Computed values

B2 MgSc [Pm-3m] | GGA-PBEsol | B0: 52 GPa
Zn2EuSb2 [P-3m1, #164], at 6 GPa | r²SCAN | highest spin magnetic moment among all atomic sites: 6.830 Bohr magnetons
HfZr2SiO8 [I-4m2, #119] | MACE-MPA-0 (machine-learned potential) | formation energy per atom: -3.26 eV atom⁻¹
ordered Fe3Ge0.5Si0.5 [P4/mmm, #123], +1% biaxial strain in the (001) plane | GGA-PBE | magnetic moment: 1.58 Bohr magnetons per atom
WNbO4 [Cmmm, #65], +2% biaxial strain in the (001) plane | LAK | density of states within about 0.2 eV of the Fermi energy: 0.488 states/eV per atom
Ru3TaN4 [P-3m1, #164] | RPBE | magnetic moment: 0.00 Bohr magnetons per atom
ordered Sr0.5Ca0.5TiO3 [Cmmm, #65], -1% biaxial strain in the (001) plane | r²SCAN | lattice constant a: 7.584 Å | unit-cell parameter b: 7.670 Å | cell parameter along the c axis: 3.938 Å | density ρ: 4.632 g/cm³ | ⟨dNN⟩: 2.057 Å | shortest O–X distance (X in the first shell): 1.922 Å
ordered CdS0.25Se0.75 [Cm, #8] | GGA-PBEsol | lattice constant a: 15.70 Å | unit-cell parameter b: 4.251 Å | cell parameter along the c axis: 7.360 Å | density ρ: 5.499 g/cm³ | ⟨dNN⟩: 2.577 Å | interaxial angle β in the conventional cell: 118.0 °
ordered MnSe0.5Te0.5 [P-6m2, #187], -2.4% uniaxial strain along [0001] | GGA-PBEsol | average volume per atom: 19.3 Å^3/atom
Ba8Sb4OH2 [I4/mmm, #139] | HSE03 | theoretical Eg^dir: 0.957 eV
HfZrN2 [P3m1] | GGA-PBE | average volume per atom: 11.9 Å^3/atom
rocksalt lanthanum monotelluride | GGA-PBEsol | density ρ: 6.785 g/cm³ | ⟨dNN⟩: 3.195 Å | lattice constant a: 6.390 Å | mean distance between the tellurium site and the 6 closest atoms: 3.195 Å [observed: density 6.68 g/cm³ (cubic, theoretical density), a = 6.429 Å (diffraction)]
ordered Si0.5Ge0.5O2 [Cmmm, #65], +1.5% uniaxial strain along [001] | RPBE | theoretical Eg^dir: 2.361 eV
MgGeNP [P3m1, #156], +2% uniaxial strain along [11-20] | PET-OMAD-S+D3(BJ) (machine-learned potential) | average volume per atom: 16.4 Å^3/atom
Pb2CO3Br2 [P4/mbm] | WC | hole effective mass mh* harmonically averaged over directions: 0.900 m_0
Hf2Zr2WC5 [R-3m], +1% biaxial strain in the (0001) plane | PET-OMAD-S (machine-learned potential) | strain energy per atom: 3.570 meV/atom | direction-averaged in-plane stress σip (positive for tension): 4.723 GPa
silicon disulfide (SiS2) [I-42d, #122], on the lattice of GeS2 | GGA-PBE | lowest zone-center optical phonon frequency (negative if imaginary): 100.2 cm-1
AgTe3 [Im-3m, #229] | GGA-PBE (remark: doubtful) | density of states within about 0.2 eV of the Fermi energy: 0.415 states/eV per atom | Fermi velocity averaged over the Fermi surface: 8.083 10⁵ m/s
wurtzite indium(III) phosphide [P6_3mc, #186], -3% biaxial strain in the (11-20) plane | PBE+D3 | average electron effective mass: 0.07 m_0 [observed: InP (P63mc): electron mass 0.078 m_e (nanostructure, along c, magneto-photoluminescence up to 29 T)]
NiPt2Co [Cmmm, #65] | EAM (force field) | lowest zone-center optical phonon frequency (negative if imaginary): 45.34 cm-1
ordered W0.25Mo0.75S1.5Se0.5 [Pm, #6], -0.5% uniaxial strain along [010] | LDA | theoretical Eg^dir: 1.389 eV
MnCs6Ge2O8 [P-1, #2] | PBE+U | lattice constant a: 7.096 Å | unit-cell parameter b: 7.486 Å | cell parameter along the c axis: 8.423 Å
Cu3In2AlO6 [C2/m], +1.5% biaxial strain in the (010) plane | GGA-PBEsol | longest center-to-vertex distance in the In coordination polyhedron: 2.203 Å | relative change in the (010) interplanar spacing: -1.332 %
NbV2TiO8 [Pm, #6] | PW91 | average volume per atom: 16.7 Å^3/atom
sodium lanthanum titanate (NaLaTi2O6) [I-42m, #121], +2.4% biaxial strain in the (001) plane | PBEsol+U | theoretical Eg^dir: 2.290 eV
ordered Hf0.5Ti0.5Si [Pmm2, #25] | GGA-PBE | density of states within about 0.4 eV of the Fermi energy: 0.484 states/eV per atom
FeVGe [P-62m, #189] | GGA-PBEsol | formation energy per atom: -0.28 eV atom⁻¹
fluorite TiO2 [Fm-3m] | MACE-MPA-0 (machine-learned potential) | B0: 234 GPa [observed: TiO2 (rutile, P42/mnm): bulk modulus 222 GPa (K' fixed at 4, high-pressure X-ray diffraction)]
fluorite-type lutetium dihydride [Fm-3m, #225] | rev-vdW-DF2 | average volume per atom: 10.3 Å^3/atom [observed: volume 10.62 Å³/atom (diffraction)]
VSnS4, sheet | GGA-PBEsol | density of states within about 0.2 eV of the Fermi energy: 0.434 states/eV per atom | spin polarization P close to the Fermi level: 50.07 % | highest spin magnetic moment among all atomic sites: 0.623 Bohr magnetons
lithium strontium aluminum fluoride (LiSrAlF6) [P312, #149] | GGA-PBEsol | formation energy per atom: -3.61 eV atom⁻¹
Sr2MgWO6 [P4/mcc] | PET-MAD-S 1.6+D3(BJ) (machine-learned potential) | average volume per atom: 12.4 Å^3/atom